Compound	Symmetry	System	Method	Remark	Result	expt.
orthorhombic BiGdSe₃	Pnma	-	r2SCAN+rVV10	-	net magnetic moment 0.00 μB/atom	-
monoclinic WLuO₄	P2/c	(010) slab	r2SCAN+U	-	adsorption energy of NH3 on a metal or metalloid ion -1.12 eV	-
orthorhombic MoW₅	Cmmm	-	DFT (r2SCAN)	-	density 17.71 g/cm³; energy above competing phases 8 meV/atom; cohesive energy 7.57 eV/atom; states at Fermi level 0.39 per eV per atom	-
tetragonal CoFe₄V	P4/mmm	(213) slab	DFT (r2SCAN)	-	work function 4.12 eV	-
monoclinic CaCo₃P₄O₁₄	P2₁/c	-	r2SCAN+U	-	formation energy -2.38 eV/atom	-
CrNiRh2	P4/mmm	-	DFT (r2SCAN)	-	shear modulus 124 GPa; Young's modulus 310 GPa	-
MnRh7Se36Cl24	P1	-	r2SCAN+rVV10	-	volume 25.9 Å³/atom	-
triclinic Ta₃MnBi₁₂O₂₈	P1	-	DFT (r2SCAN)	-	density 9.18 g/cm³; energy above competing phases 33 meV/atom; cohesive energy 4.82 eV/atom	-
Bi2OS2	P4/nmm	interstitial Si	the study of a defect (r2SCAN+rVV10, against HSE06's band edges)	-	defect's formation energy in mid-gap, under the growth that favours it 1.29 eV; interstitial's formation energy in mid-gap, from its element -3.11 eV	-
Sr23InZr4O32	Cmmm	-	r2SCAN0	the magnetic order is undecided	largest atomic moment 0.23 μB; magnetisation 0.01 T	-
tetragonal In₂MgGeN₄	I4̄2m	-	hybrid DFT (HSE06)	-	computed band gap 1.87 eV	-
TiW3	Immm	(012) surface	DFT (r2SCAN)	-	surface energy 3.51 J/m2	-
rhombohedral Al₂SrSb₂O₇	R3̄	-	DFT (r2SCAN)	-	formation energy -2.54 eV/atom	-
Sc3Fe8Al	R3m	(02-21) surface	DFT (r2SCAN)	-	surface energy 2.16 J/m2	-
monoclinic Ir₂Bi₅O₁₂	C2/m	-	DFT (r2SCAN)	-	density 9.79 g/cm³; cohesive energy 4.27 eV/atom; states at Fermi level 0.23 per eV per atom	-
orthorhombic Zr₂SrN₃	Pnma	(010) slab	DFT (r2SCAN)	-	work function 1.77 eV	-
orthorhombic AuPd₄Mg	Cmmm	(131) slab	RPBE	-	adsorption energy of C by RPBE 2.43 eV	-
Cr3C2	Pnma	-	DFT (PBEsol)	-	density 7.04 g/cm³; energy above competing phases -47 meV/atom; states at Fermi level 0.74 per eV per atom	density = 6.68 g/cm³ (orthorhombic, theoretical density)
alpha-As	-	-	optB86b-vdW	-	net magnetic moment 0.00 μB/atom	-
chalcopyrite GaAgSe₂	-	(102) slab	DFT (r2SCAN)	-	surface energy 0.38 J/m2	-
triclinic RuCd₃Hg₈Te₁₂	P1	-	r2SCANh	-	density 7.17 g/cm³; energy above competing phases 101 meV/atom	-
NASICON-type PbTi₄P₆O₂₄	-	-	r2SCAN+rVV10	-	net magnetic moment 0.00 μB/atom	-
Ru4Si3	Pnma	-	DFT (r2SCAN)	-	formation energy -0.55 eV/atom	-
triclinic V₇CrLa₈O₃₂	P1	-	hybrid DFT (HSE06)	the magnetic order is undecided	largest atomic moment 0.76 μB; magnetisation 0.02 T	-
orthorhombic SnCd₂SiN₄	Pmn2₁	(010) slab	DFT (r2SCAN)	on (010), with the saddle 0.65 eV below the gas	barrier to splitting gaseous H2O in r2SCAN 0.00 eV	-
Ruddlesden-Popper TiSr₂O₄	I4/mmm	-	DFT (r2SCAN)	-	net magnetic moment 0.00 μB/atom	-
Au3In20NbSe32	Cm	-	r2SCAN+rVV10	-	shear modulus 13 GPa; Young's modulus 34 GPa	-
orthorhombic Mn₂Ca₃O₇	Cmc2₁	-	hybrid DFT (HSE06)	-	computed band gap 2.69 eV	band gap = 1.29 eV (polycrystal, 295 K, diffuse reflectance)
V5Pt	C2/m	-	DFT (r2SCAN)	-	density 9.26 g/cm³; energy above competing phases 50 meV/atom; cohesive energy 5.16 eV/atom; states at Fermi level 0.65 per eV per atom	-
KSbTe2	R-3m	-	r2SCAN+rVV10	-	net magnetic moment 0.00 μB/atom	-
Nb36Ga17C18As	P-6m2	-	DFT (PBEsol)	-	shear modulus 112 GPa; Young's modulus 281 GPa	-
orthorhombic AgTlTe	Pnma	(010) slab	r2SCAN+rVV10	-	surface energy 0.44 J/m2	-